stishovite (SiO2); DFT (LDA); lattice parameter a: 4.163 Å; cell parameter along the c axis: 2.673 Å; crystallographic density D_x: 4.308 g/cm³; mean nearest-neighbour (NN) spacing: 1.760 Å [measured: a = 4.18, c = 2.668 Å (rutile type, single crystal, single-crystal XRD), density 4.3 g/cm³ (stishovite, approximate value)]
natrite (Na2CO3), (001) in-plane biaxial strain of +1.5%; DFT (r2SCAN); lattice parameter a: 8.944 Å; b-axis length: 5.355 Å; cell parameter along the c axis: 5.876 Å; crystallographic density D_x: 2.569 g/cm³; mean nearest-neighbour (NN) spacing: 1.665 Å; minimum first-shell coordination distance d_min of O: 1.288 Å [measured: Na2CO3 (C2/m): a = 8.905, b = 5.237, c = 6.045 Å (on the paper's own axes); unstrained Na2CO3 (C2/m): density 2.5 g/cm³ (powder, 298 K, approximate value)]
V2CO (space group R-3m), +1% biaxial strain in the (0001) plane; DFT (PBEsol); lattice parameter a: 2.962 Å; cell parameter along the c axis: 14.49 Å; crystallographic density D_x: 5.875 g/cm³; mean nearest-neighbour (NN) spacing: 2.047 Å; minimum first-shell coordination distance d_min of C: 1.994 Å; maximum distance from C to its first-shell neighbors: 1.994 Å
WMo3S3Te5 (space group Pm), +0.8% biaxial strain in the (001) plane; rev-vdW-DF2; lattice parameter a: 5.876 Å; b-axis length: 3.420 Å; cell parameter along the c axis: 13.89 Å; crystallographic density D_x: 7.178 g/cm³; mean nearest-neighbour (NN) spacing: 2.547 Å; minimum first-shell coordination distance d_min of Mo: 2.424 Å
BaMnO3 (space group R3m), (0001) in-plane biaxial strain of +1.5%; DFT (r2SCAN); lattice parameter a: 5.751 Å; cell parameter along the c axis: 20.78 Å; crystallographic density D_x: 6.034 g/cm³; mean nearest-neighbour (NN) spacing: 2.101 Å; minimum first-shell coordination distance d_min of Ba: 2.875 Å; maximum distance from Ba to its first-shell neighbors: 2.964 Å [measured: unstrained BaMnO3 (β, hexagonal, P63/mmc): density 6.07 g/cm³ (pycnometry)]
ordered Al0.5In0.5N (space group R-3m), +2.25% uniaxial strain parallel to [0001]; DFT (LDA); lattice parameter a: 3.042 Å; cell parameter along the c axis: 15.51 Å; crystallographic density D_x: 6.806 g/cm³; mean nearest-neighbour (NN) spacing: 2.134 Å; minimum first-shell coordination distance d_min of Al: 2.082 Å; maximum distance from Al to its first-shell neighbors: 2.082 Å
ordered Sb2Se0.5Te2.5 (space group P1), (010) in-plane biaxial strain of +0.5%; r2SCAN+D3(BJ); lattice parameter a: 4.259 Å; b-axis length: 7.315 Å; cell parameter along the c axis: 10.57 Å; crystallographic density D_x: 6.249 g/cm³; mean nearest-neighbour (NN) spacing: 2.953 Å; minimum first-shell coordination distance d_min of Se: 2.753 Å
WMoRu6 (space group P-6m2), -2% uniaxial strain along [0001]; DFT (PBE); lattice parameter a: 5.530 Å; cell parameter along the c axis: 4.274 Å; crystallographic density D_x: 13.00 g/cm³; mean nearest-neighbour (NN) spacing: 2.666 Å; minimum first-shell coordination distance d_min of Mo: 2.664 Å; maximum distance from Mo to its first-shell neighbors: 2.765 Å
Sc2O2Se (space group I4/mmm), under an applied pressure of 5 GPa; DFT (PBEsol); lattice parameter a: 3.539 Å; cell parameter along the c axis: 11.01 Å; crystallographic density D_x: 4.837 g/cm³; mean nearest-neighbour (NN) spacing: 2.242 Å; minimum first-shell coordination distance d_min of Sc: 2.041 Å; maximum distance from Sc to its first-shell neighbors: 2.041 Å
BiP3Se2Te4 (space group Imm2), under an applied pressure of 2 GPa; DFT (r2SCAN); lattice parameter a: 3.996 Å; b-axis length: 5.853 Å; cell parameter along the c axis: 21.10 Å; crystallographic density D_x: 6.531 g/cm³; mean nearest-neighbour (NN) spacing: 2.781 Å; minimum first-shell coordination distance d_min of Se: 2.824 Å
LuNi2B2C (space group I4/mmm), (110) in-plane biaxial strain of -1%; DFT (PBE); lattice parameter a: 3.471 Å; cell parameter along the c axis: 10.43 Å; crystallographic density D_x: 8.614 g/cm³; mean nearest-neighbour (NN) spacing: 1.838 Å; minimum first-shell coordination distance d_min of C: 1.487 Å; maximum distance from C to its first-shell neighbors: 1.487 Å [measured: unstrained LuNi2B2C (I4/mmm): a = 3.464, c = 10.631 Å (diffraction)]
ordered TiSi0.5Ge0.5 (space group Pmmm), under an applied pressure of 10 GPa; DFT (PBEsol); lattice parameter a: 3.568 Å; b-axis length: 3.726 Å; cell parameter along the c axis: 4.176 Å; crystallographic density D_x: 5.876 g/cm³; mean nearest-neighbour (NN) spacing: 2.580 Å; minimum first-shell coordination distance d_min of Ti: 2.580 Å
ordered WGe0.75Si1.25 (space group Cm); DFT (PBE); lattice parameter a: 8.017 Å; b-axis length: 4.632 Å; cell parameter along the c axis: 9.267 Å; crystallographic density D_x: 10.55 g/cm³; mean nearest-neighbour (NN) spacing: 2.624 Å; conventional unit cell angle β: 90.01 °
Sr2TiNbO6 (space group P4/mmm), (001) in-plane biaxial strain of +0.75%; DFT (PBE); lattice parameter a: 4.037 Å; cell parameter along the c axis: 7.974 Å; crystallographic density D_x: 5.264 g/cm³; mean nearest-neighbour (NN) spacing: 2.153 Å; minimum first-shell coordination distance d_min of Ti: 1.985 Å; maximum distance from Ti to its first-shell neighbors: 2.019 Å
LiYZn6P5 (space group I4mm), at 1 GPa; PBE+D3(BJ); lattice parameter a: 3.789 Å; cell parameter along the c axis: 30.68 Å; crystallographic density D_x: 4.849 g/cm³; mean nearest-neighbour (NN) spacing: 2.512 Å; minimum first-shell coordination distance d_min of P: 2.357 Å; maximum distance from P to its first-shell neighbors: 2.563 Å
Eu3La4Pd3 (space group P6_3mc); PBE+U; lattice parameter a: 10.60 Å; cell parameter along the c axis: 6.671 Å